Calculated properties

NbTaV$_2$Se$_8$ in C2/m
functional: DFT-LDA
cell length a: 11.07 Å
length of lattice vector b: 6.629 Å
unit cell dimension c: 6.323 Å
density ρ: 7.215 g/cc
mean NN distance: 2.449 Å
β angle of the conventional unit cell: 90.41 deg

ZnSr$_2$TeO$_6$ in C2/m
functional: GGA-PBEsol
cell length a: 9.703 Å
length of lattice vector b: 5.605 Å
unit cell dimension c: 5.681 Å
density ρ: 6.133 g/cc
mean NN distance: 2.065 Å
β angle of the conventional unit cell: 125.6 deg
lab value: b = 5.62 Å (room-temperature powder XRD, on the paper's own axes)

beta-tin Si
functional: r²SCAN
cell length a: 4.815 Å
unit cell dimension c: 2.624 Å
density ρ: 3.066 g/cc
mean NN distance: 2.495 Å
lab value: Si (diamond type, Fd-3m): density = 2.33 g/cm³

ordered Zr$_{0.5}$Ti$_{0.5}$I$_4$ in C2, ε$_{biax}$ = -1% in the (100) plane
functional: r2SCAN+D3(BJ)
cell length a: 13.59 Å
length of lattice vector b: 8.193 Å
unit cell dimension c: 6.951 Å
density ρ: 4.955 g/cc
mean NN distance: 2.715 Å
minimum first-shell distance around I: 2.574 Å

Pb3GeSn2 in Imm2, +4.5% biaxial strain in the (010) plane
functional: r²SCAN
cell length a: 4.897 Å
length of lattice vector b: 13.62 Å
unit cell dimension c: 6.934 Å
density ρ: 6.692 g/cc
mean NN distance: 2.859 Å
minimum first-shell distance around Sn: 2.964 Å

PbGe in P6$_3$/mmc, under an applied pressure of 4.5 GPa
functional: GGA-PBE
cell length a: 3.871 Å
unit cell dimension c: 7.722 Å
density ρ: 9.275 g/cc
mean NN distance: 2.953 Å
mean bond length between the Pb site and its 6 nearest neighbours: 2.953 Å

Pb2Si4CGe5 in P3m1, at 4.5 GPa
functional: r2SCAN+rVV10
cell length a: 3.370 Å
unit cell dimension c: 24.45 Å
density ρ: 6.228 g/cc
mean NN distance: 2.343 Å
minimum first-shell distance around Pb: 2.444 Å
longest Pb–X distance (X = first-shell neighbor): 3.370 Å

Cu$_2$TiHfGe$_2$ in I4mm
functional: GGA-PBEsol
cell length a: 3.683 Å
unit cell dimension c: 13.23 Å
density ρ: 9.232 g/cc
mean NN distance: 2.555 Å